Compound; Space group; System; Theory; Computed minimum vertical band gap [eV]; experiment
PbFCl-type lanthanum fluoride selenide; -; -; RS-DDH; 2.249; band gap = 2.2 eV
ScIn2GaN4; C2/m; +3% biaxial strain in the (010) plane; DD-RSH-CAM; 1.782; -
trigonal Al2Mg2Te4Se; P-3m1; ε = +1% along [1-100], all other strain components zero; rVV10; 0.628; -
trigonal Bi2STeCl2; P3m1; uniaxial strain ∥ [0001]: -1%; r2SCAN+D3(BJ)-ATM; 1.352; -
rhombohedral BiCsS2; R3m; same cell size and shape as TlBiS2; DD-r2SCANH; 2.260; unstrained BiCsS2 (β, CsSbS2 type, P21/c): band gap = 1.43 eV
trigonal strontium aluminosilicate; P-3; -; MS2; 5.410; -
rhombohedral ordered K2S0.5Te0.5; R-3m; same cell size and shape as Rb4STe; DFT (r2SCAN); 2.112; -
RbInSbH; P3m1; -; r2SCAN+D3(BJ); 1.080; -
monoclinic TaInSr2O6; C2/m; -; TPSSh; 5.113; TaInSr2O6 (P21/c): band gap = 3.84 eV (powder, diffuse reflectance)
rhombohedral ordered CoPSe0.25S0.75; R3; +2.4% biaxial strain parallel to (10-10); DSH; 2.341; -
rhombohedral ordered Sc0.25In0.25Al0.5N; R-3m; -; DD-RSH-CAM; 4.055; -
tetragonal potassium azide; -; uniaxial strain ∥ [100]: -3%; DD-r2SCANH; 7.646; -
rhombohedral ordered Ge0.5Si0.5C; R3m; under 20 GPa pressure; hybrid DFT (HSE06); 2.891; -
LiAlSi; F-43m; -; B3LYP; 2.839; -
tetragonal zinc aluminum telluride; P-42m; -; DFT (LDA); 1.390; -
SrAl2S4; I422; +1.6% biaxial strain in the (110) plane, other dimensions held; DFT (LDA); 3.659; -
rhombohedral ordered AlAs0.75Sb0.25; R3m; -; B3LYP; 1.933; -
orthorhombic HZnOF; Pnma; -; AM05; 2.880; -
10H-ZnS; P63mc; -1.6% biaxial strain in the (0001) plane; hybrid DFT (HSE06); 3.439; unstrained ZnS (β, F-43m): band gap = 3.6 eV (0 K)
hexagonal BaBr2; P-62m; -1.5% uniaxial strain along [1-100]; PBE0; 5.705; -
In5GaP5As; P3m1; +2% biaxial strain in the (11-20) plane, other dimensions held; hybrid DFT (HSE06); 0.662; -
sphalerite-type cadmium telluride; -; -; AK13; 1.855; band gap = 1.43 eV (zincblende, 298 K)
BaIn2O4; P6322; -; DFT (LDA); 1.253; BaIn2O4 (monoclinic, P21/c): band gap = 2.8 eV (powder, diffuse reflectance)
RbTl2NbSe4; I-42m; -; hybrid DFT (HSE06); 2.772; -